r2SCAN shifted to the HSE06 gap gives Ag1 F1 O9 W3 (No. 9) a direct absorption onset at α = 1 μm⁻¹ of 2.88 eV, a calculated optical absorption onset relative to Eg of 0.00 eV, a direct absorption onset at α = 10 μm⁻¹ of 2.95 eV, an optical absorption coefficient for vertical transitions at a wavelength of 589 nm of 0.00 per μm and an ideal solar cell efficiency for a 0.5 μm thick absorber with direct absorption only of 6.1 %.

r2SCAN+rVV10 predicts that C10H28Cl4P4Si (No. 2) has an effective mass of electrons at an angle of 3° to [1−11] of 0.98 m0, an effective mass of electrons at an angle of 12° to [111] of 1.4 m0 and an effective mass of electrons at an angle of 17° to [10−1] of 6.8 m0.

r2SCAN meta-GGA predicts that KCuRe2O8 (P-3) has a mean atoms-in-molecules (AIM) charge on K of 0.90 e, a mean atoms-in-molecules (AIM) charge on Cu of 1.08 e, a mean atoms-in-molecules (AIM) charge on Re of 2.86 e and a mean atoms-in-molecules (AIM) charge on O of -0.96 e.

r2SCAN meta-GGA predicts that Nb1 Rh3 Ta2 (No. 51) has a N(EF) of 0.77 per eV per atom.

r2SCAN meta-GGA predicts that Pt7 Sr3 Zn2 (No. 166) has a mean atoms-in-molecules (AIM) charge on Sr of 1.41 e, a mean atoms-in-molecules (AIM) charge on Pt of -0.74 e and a mean atoms-in-molecules (AIM) charge on Zn of 0.47 e.

r2SCAN+rVV10 predicts that the 121Sb Mössbauer spectrum of RbMg4BiSb2 (P4/mmm) has a Sb isomer shift δ (vs. InSb) of 0.58 mm/s, a quadrupole coupling eQV_zz at the Sb site of 0.31 mm/s, a Vzz at the Sb nucleus of -0.71 ×10²¹ V/m² and an EFG asymmetry parameter η at the Sb site of 0.00.

r2SCAN+rVV10 predicts that Po2 Se3 (No. 12) has a reflectance at 450 nm of 71 %, a reflectance at 550 nm of 71 %, a reflectance at 633 nm of 69 % and a reflectance at 650 nm of 68 %.

r2SCAN+rVV10 gives Ca1 Sb3 V1 (No. 57) a Fermi-level DOS including spin-orbit effects of 0.22 per eV per atom.

r2SCAN+U shifted to the HSE06 gap predicts that Ba5 Cl1 Mn3 O12 (No. 176) has a real part of the refractive index at 589 nm with the electric field perpendicular to c of 1.97 and a RI at 589 nm (along c) of 1.98.

r2SCAN+U+rVV10 predicts that Cs4MnAs2Cl12 (R-3m) has a mean atoms-in-molecules (AIM) charge on Cs of 0.88 e, a mean atoms-in-molecules (AIM) charge on Mn of 1.46 e, a mean atoms-in-molecules (AIM) charge on As of 1.38 e and a mean atoms-in-molecules (AIM) charge on Cl of -0.64 e.

r2SCAN+rVV10 gives C6H10Cl2N4 (No. 14) an electron effective mass along b of 0.80 m0 and an electron effective mass along a direction 2° from [100] of 2.7 m0.

r2SCAN meta-GGA predicts that B2 CoAl (No. 221) has a logarithmic derivative of the magnetic moment with respect to volume of 5.17 and a bulk modulus of elasticity of 174 GPa. When it is measured, the bulk modulus is 162 GPa.